DFT results

Formula, Space group, Method, V/N [Å³/atom], expt.
triclinic KUO2(BO3), "P1, #1", r2SCAN+rVV10, 15.2, -
KSnO2F, P4/mmm, DFT (r2SCAN), 13.8, -
orthorhombic LiMg2CoO4, "Cmmm, #65", r2SCAN+rVV10, 8.6, -
Mg2SnCl6, P-31m, vdW-DF-cx, 25.6, -
LiCeNS, P4/nmm, r2SCAN+rVV10, 16.3, -
monoclinic Al3B4N, "Cm, #8", DFT (r2SCAN), 9.6, -
monoclinic sodium cuprate(III) (NaCuO2), "C2/m, #12", DFT (r2SCAN), 11.4, volume = 11.44 Å³/atom (diffraction)
monoclinic ReAlSi, "C2/m, #12", r2SCAN+rVV10, 13.4, -
hexagonal Zr5NiBi3, "P63/mcm, #193", r2SCAN+rVV10, 21.6, -
BaSc2F8, Amm2, DFT (r2SCAN), 18.5, -
tetragonal SrPt3P, "P4/nmm, #129", r2SCAN+rVV10, 18.2, -
monoclinic RbTlO(CO3), "Pm, #6", DFT (r2SCAN), 15.2, -